crystal	space group	case	theory	remark	result	measured
ordered Si₁.₅Ge₁.₅N₄	R3̄m	-	PBEsol	-	long-wavelength refractive index (mean over directions) 2.470	-
Mo₂NbSb	P4₂/mmc	-	PET-MAD-S 1.6 (machine-learned potential)	-	elastic constant C44 86.86 GPa; Poisson's ratio (Hill average) 0.268; longitudinal speed of sound in a polycrystal 5.795 km/s; transverse speed of sound in a polycrystal 3.264 km/s; elastic Debye temperature 419.4 K	-
Ta₈Al	I4/mmm	biaxial ε∥ = +0.5%, (001) plane	LDA	-	density of states within about 0.2 eV of the Fermi level 1.079 states/eV per atom	-
ordered Ge₀.₃₇₅Si₀.₆₂₅	R3m	-0.8% strain applied along the [0001] axis	PBEsol	without LO-TO splitting	top optical phonon 488 cm⁻¹	-
SrRuNi	Imma	-	PBEsol	-	lowest optical phonon at the zone centre (negative if imaginary) 54.93 cm⁻¹	-
PtFe₃	R3̄m	-	HSE06	-	volume 14 Å³ per atom	PtFe3 (Pm-3m): volume = 14.49 Å³/atom (diffraction)
Na2InYIBr5	P1	on the lattice of Na2InSbIBr5	HSE06	-	theoretical band gap 4.0 eV	-
ordered Mg₀.₄Cd₀.₆S	R3̄m	-	r²SCAN	-	lattice constant a 3.790 Å; lattice constant c 46.48 Å; density 4.707 g/cm³; mean distance to the nearest neighbour 2.663 Å; shortest distance from Mg to its first shell of neighbours 2.631 Å; longest distance from Mg to its first shell of neighbours 2.632 Å	-